DFT results

According to WC, W₂TaMo (Cmm2, orthorhombic) has a DOS near EF (about ±0.2 eV) of 0.389 states/eV per atom and a mean carrier speed at the Fermi energy of 7.393 10⁵ m/s. According to mBJ, ordered In₀.₅Ga₁.₅O₃ (R3, rhombohedral) (on the lattice of Al3InO6) has an average electron effective mass of 0.33 m_e. At the GLLB-SC level, ZnSiO₃ (C2/m, monoclinic) (-0.75% uniaxial strain along [010]) shows an average electron effective mass of 0.39 m_e. According to rigid-ion Morse (force field), SnTiCa₂O₆ (P4/mmm, tetragonal) has a lowest optical-branch frequency at the BZ center (negative for an imaginary mode) of 72.55 cm-1. According to r²SCAN, Sn9Si3O16 (C222) (-1.5% biaxial strain in the (001) plane) has a theoretical minimum direct band gap of 1.310 eV. At the DFT-LDA level, a freestanding sheet of Bi₂Se₂Te (+1.6% biaxial strain in its plane) (remark: without LO-TO splitting) shows a highest optical phonon frequency at Γ of 167 cm-1. According to GGA-PBE, ordered Si₀.₅Ge₀.₅ (P-6m2, hexagonal) (remark: without LO-TO splitting) has a highest optical phonon frequency at Γ of 469 cm-1. In the lab, Si0.5Ge0.5 (diamond-type random alloy, Fd-3m) shows a highest zone-centre phonon of 490 cm⁻¹ (film, 300 K, Raman scattering). According to B3LYP, ordered Sc₀.₅Al₀.₅N (C2/m, monoclinic) (+0.8% biaxial strain in the (010) plane) has a theoretical minimum direct band gap of 3.330 eV.